Calculated properties

LaAs5 (space group P21/m); r²SCAN; V/N: 25 Å³/atom
K3O(NO2) (space group I4cm), permittivity: HSE06; an optimally tuned hybrid with HSE06's permittivity; computed energy band gap: 2.8 eV
Sc4N (space group C2/c); r²SCAN; total magnetic moment per atom: 0.0 Bohr magnetons per atom
Ag3V4O12 (space group P1); HSE06; computed smallest valence-to-conduction band separation at the same k-point: 0.81 eV
Bi12Ta3MoO28 (space group P1); r²SCAN; enthalpy of formation: -1.8 eV per atom
Co2Ta9S6 (space group P-62m), (10-10) slab; the study of adsorption in BEEF-vdW (on RPBE's structures); σ_BEEF-vdW(ΔE_ads(H)): 0.11 eV
germanium(II) selenide (space group Cmcm); r²SCAN+D4; sliding barrier ΔE_slide: 5.41 meV Å⁻²; sliding energy barrier (higher value if there are two interlayer gaps): 5.41 meV Å⁻²
Li3Pd3Be2 (space group P-62m); r²SCAN; shear modulus G: 41 GPa; Young modulus: 107 GPa
Al2SbP (space group I-42d), interstitial H; r²SCAN, against HSE06's band edges; donor ionization energy: 1.01 eV; deepest defect level measured from the nearest band edge: 0.80 eV; acceptor level above the VBM: 0.80 eV; formation energy of H_i⁺ at the VBM: 1.03 eV
strontium selenate (space group P21/c); HSE06; computed energy band gap: 5.9 eV
ZrZnGe2 (space group P4/nmm), (1 1 2) slab; r²SCAN; surface energy per unit area: 1.2 J m⁻²
Fe5Ga2Ge (space group I4/mmm); r²SCAN; highest magnetic moment on any atom: 2.68 μB; volume magnetization μ_0M: 0.00 T; absolute spin polarisation at the Fermi level: 0.00 %; energetic preference for ferromagnetism over the lowest-lying alternative ordering: -35 meV per magnetic atom
ReGe2 (space group C2/m); r²SCAN; average vacancy-set energy: 2.51 eV
Ta4ReAs4 (space group I4/m); r²SCAN; volumetric mass density: 12.40 g/cm^3; energy relative to competing phases: 50 meV per atom; cohesive energy of the solid: 6.17 eV per atom; density of states at the Fermi level: 0.51 per eV per atom
Nb3Zn3N (space group Fd-3m), (1 1 1) slab; r²SCAN (remark: on the Zn side of (111), next to Nb); dissociation barrier of adsorbed H2 (r2SCAN): 0.01 eV; r2SCAN TS energy for H2 dissociation relative to the gas-phase molecule and clean surface: -0.67 eV
HgGa4Sb4Te (space group R3m), interstitial Ni; the study of a defect (r²SCAN, against HSE06's band edges); E_form (mid-gap Fermi level, growth conditions favoring the defect): 1.92 eV; interstitial E_f at E_F = E_g/2 (elemental chemical potential): 1.34 eV
pyrochlore ytterbium stannate; r²SCAN (remark: the magnetic order is undecided); total magnetic moment per atom: 0.2 Bohr magnetons per atom
Ca2Si2As3P (space group C2); HSE06; total magnetic moment per atom: 0.0 Bohr magnetons per atom
TaBe (space group Cmcm), (001) surface; r²SCAN; surface energy per unit area: 3.1 J m⁻²
Hf3MnCo8 (space group R3m); r²SCAN; total magnetic moment per atom: 1.1 Bohr magnetons per atom
ordered Hf0.5Ti0.5Se2 (space group P2/m); r²SCAN+rVV10; enthalpy of formation: -1.4 eV per atom
B1 potassium fluoride; r²SCAN+rVV10; V/N: 18 Å³/atom [lab value: volume 19.11 Å³/atom (diffraction)]
Ti16B (space group P-3m1), spin-unpolarized; r²SCAN; V/N: 17 Å³/atom
Ir7Zn (space group Fm-3m); r²SCAN; bulk modulus B: 339 GPa